DFT results

compound & symmetry & theory & result & expt. \\
\hline
tetragonal triuranium silicide & - & r²SCAN & mean atomic volume 19 Å3/atom & volume 19.77 Å³/atom (diffraction) \\
Zn$_{2}$Ga$_{2}$S$_{5}$ & P1, triclinic & r²SCAN & mean atomic volume 21 Å3/atom & - \\
Sr$_{5}$N$_{3}$ & C2/m, monoclinic & r²SCAN+rVV10 & modulus of rigidity 23 GPa; Young's modulus 56 GPa & - \\
FeTi$_{11}$O$_{24}$ & Immm, orthorhombic & r²SCAN+U & formation enthalpy -3.1 eV/atom & - \\